| Compound | Symmetry | Case | Theory | Remark | Volume per atom [Å³/atom] | experiment |
|---|---|---|---|---|---|---|
| CrPt3 | Pmmn | - | PET-OMat-S (machine-learned potential) | not the ground state | 14.9 | CrPt3 (Pm-3m): volume 14.52 Å³/atom (diffraction) |
| HfTa4CN4 | R3m | - | DFT (PBEsol) | - | 10.8 | - |
| C8H9NSe | P-1 | -0.75% isotropic strain within the (001) plane | rVV10 | - | 10.3 | - |
| Pd5Cu3 | C2/m | - | HSE06 hybrid DFT | - | 14.2 | - |
| Cs2SnH5F | I4mm | - | r2SCAN meta-GGA | - | 20.2 | - |
| Ga6AsP5 | C222 | +1.6% uniaxial strain along [010] | GFN1-xTB (tight binding) | - | 22.8 | - |
| CrB-type VB | Cmcm | - | DFT (PBEsol) | - | 8.9 | volume 9.43 Å³/atom (diffraction) |
| B2 PtTi | - | at 16 GPa | EAM (force field) | - | 15.3 | PtTi (Pm-3m) at ambient pressure: volume 16.26 Å³/atom (diffraction) |
| ordered Mg0.2Hg0.4Cd0.4Te | R3m | - | r2SCAN meta-GGA | - | 35.1 | - |
| MgAl2O4 | Cmce | - | HSE06 hybrid DFT | - | 10.3 | MgAl2O4 (Fd-3m): volume 9.42 Å³/atom (diffraction) |
| Al4NP2Sb | Pm | - | r2SCAN meta-GGA | - | 19.3 | - |
| Ag3Pd5 | Cm | - | MACE-MPA-0 (machine-learned potential) | - | 16.4 | - |
| MgTl2P2 | P63/mmc | - | r2SCAN+rVV10 | - | 23.8 | - |
| DyPd2Pb | Fm-3m | - | MACE-MPA-0 (machine-learned potential) | - | 20.6 | - |
| Ru2CoAl | P4/mmm | - | DFT-LDA | - | 12.2 | - |
| BaAl2ZrO6 | P4/mmm | - | optB88-vdW | - | 10.6 | - |
| CoB | I41/amd | +0.5% isotropic strain within the (001) plane | HSE06 hybrid DFT | - | 7.6 | unstrained CoB (Pnma): volume 7.86 Å³/atom (diffraction) |
| ordered GaTe0.5Se0.5 | P3m1 | - | r2SCAN+D3(BJ) | - | 27.3 | - |
| InGaAlSb3 | I4mm | - | r2SCAN meta-GGA | - | 27.2 | - |
| Ta2O5 | C2/m | uniaxial [100] strain of +1.2% | SevenNet-l3i5 (machine-learned potential) | - | 18.8 | unstrained Ta2O5 (Pmmm): volume 12.73 Å³/atom (diffraction) |
| Sn3Cd3S2Te4 | Pm | - | MACE-MPA-0 (machine-learned potential) | - | 30.4 | - |
| CoPdNiSi6 | P3m1 | - | DFT (PBEsol) | - | 13.7 | - |
| BaZrF6 | Fm-3m | -0.75% isotropic strain within the (110) plane | PET-OMAD-S (machine-learned potential) | - | 24.0 | unstrained BaZrF6 (Cmme): volume 15.02 Å³/atom (293 K, diffraction) |
| Fe6NO | R-3 | - | DFT (PBEsol) | - | 9.8 | - |